DFT results

α-quartz silicon(IV) oxide, -3% isotropic strain within the (0001) plane by RPBE → V/N 13.2 Å^3/atom [measured: unstrained SiO2 (P3221): volume = 12.57 Å³/atom (diffraction)]
thortveitite-type cadmium diarsenate, +0.75% isotropic strain within the (001) plane by PET-MAD-S 1.6 (machine-learned potential) → V/N 13.8 Å^3/atom [measured: unstrained Cd2As2O7 (C2/m): volume = 13.55 Å³/atom (293 K, diffraction)]
hexagonal Bi1 Mg2 in P6/mmm, hexagonal by SevenNet-l3i5 (machine-learned potential) (remark: doubtful: it relaxed to a cell whose proportions differ from the given one's by over 8%) → V/N 26.4 Å^3/atom
trigonal ordered GaTe0.25Se0.5S0.25 in P3m1, trigonal, P3m1 chemical order, 0% hetero-pairs by PBE+D3(BJ) → V/N 25.1 Å^3/atom
β-indium(II) selenide in P63/mmc, hexagonal by r2SCAN+rVV10 → V/N 29.6 Å^3/atom
CdTiPAs in R3m, +2% biaxial strain in the (0001) plane by LDA → V/N 23.7 Å^3/atom
hexagonal N2 Ta1 V1 in P-6m2, hexagonal, pressure: 12 GPa by PET-MAD-S 1.6 (machine-learned potential) → V/N 9.4 Å^3/atom
rhombohedral ordered Cd0.5Hg0.5S in R3m, rhombohedral by GGA-PBEsol → V/N 25.1 Å^3/atom
cubic Ni2 Si1 Zn3 in Fd-3m, cubic, pressure: 6 GPa by MACE-MPA-0 (machine-learned potential) → V/N 12.3 Å^3/atom
K4AgAuBi2 in C2/m, +0.5% biaxial strain in the (100) plane by PBE+D3(BJ) → V/N 34.4 Å^3/atom
monoclinic Ga1 In2 Se3 in C2/m, monoclinic, -4.5% isotropic strain within the (001) plane by LDA → V/N 24.9 Å^3/atom
rhombohedral As5 Bi3 in R3m, rhombohedral, pressure: 3 GPa by PET-MAD-S 1.6 (machine-learned potential) (remark: doubtful: it relaxed to a cell whose proportions differ from the given one's by over 8%) → V/N 25.9 Å^3/atom